DFT results

Q: What does PBEsol give for B2 Ga1 N2 P1 [I4̄m2] ((001)-plane biaxial strain: -1.2%) (remark: doubtful)?
A: The lattice thermal conductivity along the c axis at 300 K is 42.44 W/(m K).

Task: estimate the vdW-DF-C09 result for Ag1 H4 Mo1 N1 O4 [I4̄].
Answer: electron effective mass 0.79 m_e

Q: What does PBEsol give for Ag2 Cd1 Ge1 S4 [I4̄]?
A: The volume is 22.3 Å³/atom.

Task: estimate the PBEsol result for Cu1 Nb2 O1 S5 [P1] (+1.5% axial strain in the [010] direction).
Answer: density of states within about 0.2 eV of the Fermi level 0.294 states/eV per atom, energy relative to the unstrained cell 0.744 meV/atom and uniaxial stress, positive in tension 0.770 GPa

Task: estimate the PBEsol+SOC result for MgHfIrGa [F-43m].
Answer: density of states within about 0.2 eV of the Fermi level 0.416 states/eV per atom

Task: estimate the GW (G0W0@r²SCAN) result for Pb7 Se8 Sn1 [Fm3̄m].
Answer: computed smallest direct gap 0.170 eV

Q: What does SevenNet-l3i5 (machine-learned potential) give for Au2 Ni3 Y1 [P6/mmm]?
A: The shear modulus (Hill average) is 48.81 GPa, the Young's modulus (Hill average) is 130.1 GPa, the elastic constant C11 is 206.4 GPa, the elastic constant C12 is 100.8 GPa, the elastic constant C13 is 86.90 GPa and the elastic constant C33 is 206.9 GPa.

Task: estimate the PBEsol result for HgSiF6 [R-3].
Answer: static dielectric constant 7.2

Q: What does LAK give for rock-salt ZnS?
A: The volume is 16.8 Å³/atom.
In the lab, ZnS (4-layer polytype, P63mc) shows a volume of 19.81 Å³/atom (diffraction).

Q: What does MS2 give for Pb2 Zn1 Zr1 [P4/mmm] (1.5 GPa)?
A: The density of states within about 0.2 eV of the Fermi level is 0.629 states/eV per atom.

Q: What does LDA give for H6 Na2 Pd1 [Fm3̄m] (+2% axial strain in the [001] direction)?
A: The mean electronic relative permittivity is 3.626, the long-wavelength refractive index (mean over directions) is 1.904 and the birefringence (extraordinary less ordinary index) is -0.002.

Task: estimate the HSE06 result for Al1 As1 In2 P2 [P3̄m1] (remark: doubtful: it includes the strain energy of another functional's geometry).
Answer: formation energy -0.13 eV/atom

Task: estimate the PBEsol+D3(BJ) result for H2Mg2O3 [P-3m1].
Answer: volume 8.1 Å³/atom

Q: What does r2SCAN give for L12 TiAl₃ [Pm3̄m] (-0.5% axial strain in the [110] direction)?
A: The density of states within about 0.2 eV of the Fermi level is 0.550 states/eV per atom, the mean Fermi velocity is 5.413 10⁵ m/s, the energy relative to the unstrained cell is 0.248 meV/atom and the uniaxial stress, positive in tension is -1.053 GPa.

Task: estimate the PET-MAD-S 1.6+D3(BJ) (machine-learned potential) result for rhombohedral Se [R-3] (at 4 GPa).
Answer: volume 23.1 Å³/atom
Experimentally, Se (R-3) at ambient pressure has a volume of 27.51 Å³/atom (diffraction).

Q: What does MACE-MPA-0 (machine-learned potential) give for Fe4 Ni5 [I4/mmm]?
A: The lowest optical phonon at the zone centre (negative if imaginary) is 148.4 cm⁻¹.

Task: estimate the HSE06 result for Ti4ZnInN2 [P-6m2] (-1% uniaxial strain along [1-100]).
Answer: lowest optical phonon at the zone centre (negative if imaginary) 79.98 cm⁻¹

Q: What does PET-MAD-S 1.6 (machine-learned potential) give for C1 Ga1 Zr2 [R3m]?
A: The shear modulus (Hill average) is 83.62 GPa, the Young's modulus (Hill average) is 203.7 GPa, the elastic constant C11 is 255.4 GPa, the elastic constant C12 is 66.31 GPa, the elastic constant C13 is 53.60 GPa and the elastic constant C33 is 229.2 GPa.

Task: estimate the r2SCAN result for Nb1 W1 [Fd3̄m] (-1% axial strain in the [001] direction).
Answer: density of states within about 0.2 eV of the Fermi level 0.637 states/eV per atom, mean Fermi velocity 7.369 10⁵ m/s, energy relative to the unstrained cell 1.525 meV/atom and uniaxial stress, positive in tension -2.935 GPa

Q: What does PET-MAD-S 1.6 (machine-learned potential) give for Ge4 Pd3 Pt1 [Pm] (remark: without LO-TO splitting)?
A: The highest zone-center phonon is 229 cm-1.

Q: What does HSE06 give for baddeleyite-type TiO₂ ((001)-plane biaxial strain: +3%) (remark: doubtful: it relaxed to a cell whose proportions differ from the given one's by over 8%)?
A: The computed band gap is 4.20 eV.
Experiment gives unstrained TiO2 (anatase, I41/amd) a band gap of 3.29 eV.

Q: What does r2SCAN give for P2 Sr3 [P3̄m1] (remark: doubtful: it relaxed to a cell whose proportions differ from the given one's by over 8%)?
A: The volume is 31.7 Å³/atom.

Q: What does r²SCAN+SOC give for Au1 Ca2 P2 Pt1 [Amm2]?
A: The volume is 20.3 Å³/atom.

Task: estimate the PET-OMAD-S+D3(BJ) (machine-learned potential) result for Ca1 Cl1 N1 Sr1 [R3̄m].
Answer: formation energy -1.75 eV/atom